Simulation summary

Calculations on ordered CuSe₀.₅Te₀.₅ [P-6m2] with LDA yield a formation energy per atom of 0.06 eV/atom.

With PET-OMat-S (machine-learned potential), we obtain for Ga₄In₃Sb₇ [R3m] a compression modulus of 39 GPa.

Calculations on hexagonal CuSe (-1.6% (0001) biaxial strain) with PET-OMat-S (machine-learned potential) yield an atomic volume of 19.9 Å^3/atom. Experimentally, unstrained CuSe (P63/mmc) has a volume of 19.31 Å³/atom (diffraction).

Calculations on TaRe [Cmmm] (-0.5% uniaxial strain along [010]) with PET-OMat-S (machine-learned potential) yield a lowest ω_opt(Γ) (< 0 if imaginary) of 130.7 cm⁻¹.

Calculations on ZrGeO₄ [Pmn2₁] (+3% biaxial strain in (100), no Poisson relaxation) with PBE yield a direction-averaged hole mass mh (harmonic mean) of 2.046 mₑ, a strain energy Es of 23.52 meV atom⁻¹ and a mean in-plane normal stress in the tension-positive convention of 10.30 GPa.

Calculations on ordered CdScIn₀.₅Ga₀.₅O₄ [C2/m] (-1% (010) biaxial strain) with HSEsol yield a calculated Eg (direct) of 3.292 eV.

With PBE+D4, we obtain for KLi₆BiO₆ [R-3m] (ε = +1.5% along [1-100], all other strain components zero) a direction-averaged hole mass mh (harmonic mean) of 1.806 mₑ, a strain energy Es of 1.036 meV atom⁻¹ and an applied uniaxial stress (σ > 0 for tension) of 2.007 GPa.

Calculations on CaZn₃O₄ [I-42m] (uniaxial strain ε = +0.5% along [100]) with PBEsol yield an electron effective mass of 0.26 mₑ.

With PBE, we obtain for Cu a nearest-neighbor distance averaged over all atoms of 2.561 Å, a unit cell dimension a of 3.622 Å and a mean bond length between the Cu site and its 12 nearest neighbours of 2.561 Å. In experiments on it, a = 3.61 Å (cubic).

With PBEsol, we obtain for FeCoPd [Pmm2] (on the lattice of FeCoNi) a maximum site-projected spin moment of 2.655 μB.

Calculations on Ru2CuNi [Pmmm] (+3% biaxial strain in the (001) plane, other dimensions held) with PBEsol yield a near-Fermi-level density of states (DOS, window half-width ≈ 0.2 eV) of 1.254 states/eV per atom, a mean magnitude of the group velocity on the Fermi surface of 3.150 10⁵ m/s, a strain energy Es of 33.08 meV atom⁻¹ and a mean in-plane normal stress in the tension-positive convention of 13.73 GPa.

With PBE, we obtain for Pt a compression modulus of 242 GPa. As measured, it has a bulk modulus of 278 GPa.